Task: estimate the GGA-PBEsol result for Co3NiRu4 (Im-3m) (remark: without LO-TO splitting).
Answer: highest phonon wavenumber at q = 0 (without LO–TO splitting) 271 cm-1

Task: estimate the HSE12s result for BaCoSiO6 (P312) (remark: not the ground state; doubtful: the run may have ended in a false, metastable or unconverged electronic or spin state; without LO-TO splitting).
Answer: highest phonon wavenumber at q = 0 (without LO–TO splitting) 1373 cm-1

Task: estimate the HSE result for Cu2NiAl3 (P4/mmm).
Answer: volume 12.7 A^3/atom

Q: What does HSE give for Ge3As4 (I-43d)?
A: The volume is 22.9 A^3/atom.

Q: What does DFT-LDA give for CdGa4Bi4Te (R3m) (remark: doubtful: it includes the strain energy of another functional's geometry)?
A: The enthalpy of formation is -0.01 eV atom⁻¹.

Q: What does mBEEF give for Rb2H2Te (C2/c) (-0.8% equibiaxial strain in (100))?
A: The theoretical band gap is 3.52 eV.

Task: estimate the PET-MAD-S 1.6 (machine-learned potential) result for Y3AuAl3Ge2 (P-62m) (remark: without LO-TO splitting).
Answer: highest phonon wavenumber at q = 0 (without LO–TO splitting) 293 cm-1

Task: estimate the r2SCAN+rVV10 result for Ti2SSeTe2 (P3m1) (-2.4% equibiaxial strain in (0001)) (remark: without LO-TO splitting).
Answer: highest phonon wavenumber at q = 0 (without LO–TO splitting) 364 cm-1

Q: What does HSE give for magnesium nitride (P6_3/mmc)?
A: The lowest zone-center optical phonon frequency (negative if imaginary) is 143.1 cm-1.

Task: estimate the HSE result for Ru2Ni2GeSi (P4mm).
Answer: volume 12.6 A^3/atom

Task: estimate the GGA-PBEsol result for dicobalt silicide (P-62m).
Answer: volume 10.9 A^3/atom
Experiment gives Co2Si (Pnma) a volume of 10.89 Å³/atom (diffraction).

Task: estimate the HSE result for SrPt2B2N (I4/mmm) (at 5 GPa).
Answer: volume 12.7 A^3/atom

Task: estimate the HSE result for SiO2 (I-42d).
Answer: theoretical smallest valence-to-conduction band gap at the same k-point 7.720 eV
Experimentally, SiO2 (P42/mnm) has an optical gap of 8.75 eV (single crystal, 290 K, optical absorption threshold).

Q: What does r²SCAN give for MgZnPbSnS4 (P2/m) (+2.4% [010] uniaxial strain)?
A: The lowest zone-center optical phonon frequency (negative if imaginary) is -52.39 cm-1.

Task: estimate the rVV10 result for Hf2SnSSe5 (P3m1) (+2.4% strain along the [11-20] axis, no transverse cell relaxation).
Answer: E_strained − E_unstrained 4.892 meV/atom and uniaxial tensile stress (negative in compression) 2.466 GPa

Q: What does MACE-MPA-0 (machine-learned potential) give for Mg2Hg2STe3 (R3m) (remark: without LO-TO splitting)?
A: The highest phonon wavenumber at q = 0 (without LO–TO splitting) is 310 cm-1.

Task: estimate the MACE-MPA-0 (machine-learned potential) result for WPt3 (I4/mmm) (pressure: 5 GPa) (remark: without LO-TO splitting).
Answer: highest phonon wavenumber at q = 0 (without LO–TO splitting) 153 cm-1

Q: What does GGA-PBEsol give for CaTiCu2 (P4/mmm)?
A: The lowest zone-center optical phonon frequency (negative if imaginary) is 122.2 cm-1.

Q: What does DFT-LDA give for Na2Li2SnO4 (C2/m)?
A: The electron effective mass m* is 0.38 mₑ.

Q: What does PET-OMAD-S (machine-learned potential) give for WN2 (P-6m2) (+2.4% biaxial strain in the (10-10) plane)?
A: The E_strained − E_unstrained is 25.83 meV/atom and the mean in-plane stress σ∥ (positive = tensile) is 17.71 GPa.

Task: estimate the r²SCAN result for Cd2HgZn3Se6 (P3m1).
Answer: enthalpy of formation -0.69 eV atom⁻¹

Task: estimate the HSE06+D3(BJ) result for PtS2 (R-3m) (-2.4% biaxial strain in the (0001) plane).
Answer: theoretical smallest valence-to-conduction band gap at the same k-point 1.854 eV

Task: estimate the GGA-PBEsol result for Na2BeGeSe2S2 (C2).
Answer: volume 22.0 A^3/atom

Task: estimate the r2SCAN+D4 result for Ca2MgO3 (Immm).
Answer: mean electronic dielectric constant ε∞ 3.441 and zero-frequency electronic refractive index (directional average) 1.855